Calculated properties

When a 2D sheet of GeBiAsSe4 is calculated with r2SCAN+rVV10 (remark: doubtful), the ionization potential (IP) is 5.01 eV.
When the θ-Al2O3 (100) surface in C2/m (film 17.4 angstroms in thickness) is calculated with DFT-r2SCAN, the E_vac − E_CBM is 1.88 eV. When Al2O3 (phase not stated) is measured, the electron affinity is 1.92 eV.
We ran MACE-MPA-0 (machine-learned potential) on zircon ThGeO4 and found that its volume is 14.6 Å3/atom. Measurements on ThGeO4 (I41/amd) find a volume of 14.24 Å³/atom (diffraction).
When K3RbH4 in Pm-3m is calculated with DFT-PBEsol, the longitudinal wave speed cL in a polycrystal is 3.900 km s⁻¹, the aggregate shear-wave velocity VS is 2.382 km s⁻¹ and the θD from elastic constants is 274.9 K.
We ran DFT-PBE on the (10-10) surface of GaSe in P63/mmc (13.0 Å film) and found that its average nearest-neighbor distance ⟨dNN⟩ is 2.718 Å, its separation of the film's two opposite outermost atomic planes is 12.01 Å and its shortest interatomic contact is 2.660 Å.
We ran PBEsol+D3 on SnSTe in P3m1 and found that its calculated energy band gap is 0.00 eV.
We ran DFT-PBE on the half-Heusler TiPtGe (110) surface in F-43m (film 4.2 angstroms in thickness) and found that its E_vac − E_CBM is 4.04 eV.
When a neutral missing Te atom (site 4 of 4) in CdZnTe2 in P1 (32 atoms per supercell, pure elements as reference) is calculated with DFT-PBE (remark: doubtful: it includes the strain energy of another functional's geometry), the E_f is 2.35 eV.
When In4B2As3P3 in P1 is calculated with DFT-HSE06, the calculated energy band gap is 0.84 eV.
We ran DFT-PBEsol on Mn2CoO3 in Immm and found that its formation energy from the elements is -1.04 eV per atom.
When the (11-20) surface of CuPt-ordered GaAlAs2 in R3m (10.1 Å film) is calculated with PBE+D3(BJ), the ionization potential (IP) is 5.02 eV.
When Cd2SSe in P-4m2 is calculated with DFT-PBEsol, the calculated largest gap near EF is 0.653 eV and the calculated occupied-unoccupied gap is 0.653 eV.
When the (10-10) surface of δ′-NbN in P63/mmc (10.2 Å film) is calculated with rVV10, the workfunction is 4.06 eV. When NbN (phase not stated) is measured, the work function is 3.92 eV.
When SrCl2 in P-62m is calculated with DFT-PBEsol, the calculated density is 3.575 g/cm3, the average nearest-neighbor distance ⟨dNN⟩ is 2.967 Å, the lattice constant a is 7.635 Å, the lattice constant c is 4.376 Å and the average distance from Sr to its 9 nearest neighbors is 3.054 Å. Experimentally, SrCl2 (fluorite, Fm-3m) has a density of 3.052 g/cm³ (300 K, X-ray).
When the PdSeS (100) surface in Pca2_1 (film 11.4 angstroms in thickness) is calculated with DFT-r2SCAN, the workfunction is 5.20 eV.
When a neutral missing Se atom (site 1 of 5) in W2Mo2S3Se5 in P3m1 (36 atoms per supercell, pure elements as reference) is calculated with DFT (LDA) (remark: doubtful: it includes the strain energy of another functional's geometry), the E_f is 3.32 eV.
We ran DFT-PBE on the (11-20) surface of GaAlB2N4 in P3m1 (7.2 Å film) and found that its average nearest-neighbor distance ⟨dNN⟩ is 1.604 Å, its separation of the film's two opposite outermost atomic planes is 6.116 Å and its shortest interatomic contact is 1.433 Å.
We ran DFT-r2SCAN on FePtNi2 in Pmmm and found that its total magnetic moment per atom is 1.23 μ_B/atom.
We ran PBE+D3(BJ) on a 2D sheet of In4Se3S in C2/m (thickness 1 layer) (remark: doubtful) and found that its ionization potential (IP) is 6.12 eV.
We ran HSE06@PBE on the (101) surface of HfO2 in P42/nmc (11.7 Å film) and found that its E_vac − E_CBM is 1.89 eV. In experiments on HfO2 (phase not stated), the electron affinity is 2.5 eV.
When In5Ga3N8 in P-4 is calculated with PBE+D3(BJ) (remark: doubtful: it includes the strain energy of another functional's geometry), the formation energy from the elements is -0.14 eV per atom.
We ran DFT-r2SCAN on the B1 AgCl (001) surface (film 16.3 angstroms in thickness) and found that its E_vac − E_CBM is 4.16 eV. In the lab, AgCl (Fm-3m) shows an electron affinity of 3 eV.
When the (111) surface of bcc Fe in Im-3m (8.2 Å film) is calculated with DFT-PBEsol (remark: doubtful: it includes the strain energy of another functional's geometry), the surface formation energy is 3.11 J m⁻². As measured, Fe (δ, Im-3m) has a mean surface energy of 2.22 J/m² (high temperature, printed temperature unit doubtful).
We ran DFT (LDA) on In2Ga3AlAs5P in P1 and found that its formation energy from the elements is -0.32 eV per atom.
We ran DFT-r2SCAN on a neutral O self-interstitial in O3-LiCoO2 ((0001) biaxial strain ε = +2%, 28-atom cell, relative to the pure elements) (remark: doubtful: it includes the strain energy of another functional's geometry) and found that its E_f is 1.45 eV.
When Al3InP2As2 in Pm is calculated with GFN1-xTB (tight binding), the G_Hill is 26.85 GPa, the Young's modulus (Voigt–Reuss–Hill average) is 70.77 GPa and the alloy formation enthalpy from the Pmn21 parent compounds In2PAs and Al2PAs is -171.3 meV/atom.
We ran DFT-r2SCAN on Cl substituting for S (site 2 of 2) in Cd5S2SeTe2 in Cm (1 in 6) and found that its ΔE_sub is 0.49 eV.
When a 2D sheet of BiSbSe3 in R3m (2 layers thick) is calculated with DFT (LDA), the calculated Eg (direct) is 0.410 eV.
When a (001) film of VO2 (about 7 Å thick, with Nb for the outermost V) is calculated with revPBE, the electronic density of states near the Fermi level (within about 0.2 eV) is 0.495 states/eV per atom, the spin polarisation near the Fermi level is 96.56 % and the maximum spin magnetic moment on a single atom is 1.187 Bohr magnetons.
We ran DFT-PBE on K2AlBZrO6 in R3m and found that its average electron effective mass is 0.51 m_0.
When AlBAs2 in C2/m is calculated with SevenNet-0 (machine-learned potential), the volume is 17.9 Å3/atom.
We ran DFT (LDA) on a sheet of 3R-MoS2 in R3m (1 layer) and found that its E_vac − E_CBM is 4.38 eV. Experiment gives MoS2 (P63/mmc) an electron affinity of 4 eV.